Benchmark for double perovskite Ca2NiWO6

Volume
- lab: 11.50 Å³/atom (diffraction)
- calculated, r2SCAN meta-GGA: 11.41 Å³/atom
- calculated, PBE+U: 11.92 Å³/atom
- calculated, r2SCAN+U: 11.49 Å³/atom
- calculated, r2SCAN+rVV10: 11.3 Å³/atom
- calculated, r2SCAN+U+rVV10: 11.38 Å³/atom
- calculated, DFT (PBE): 11.69 Å³/atom
- calculated, HSE06 hybrid DFT: 11.47 Å³/atom
- calculated, DFT (PBEsol): 11.22 Å³/atom
- calculated, CHGNet 0.3.0 (machine-learned potential): 11.94 Å³/atom

Néel temperature
- lab: 52.5 K (by magnetic susceptibility, on a polycrystal)
- calculated, r2SCAN+U: 24 K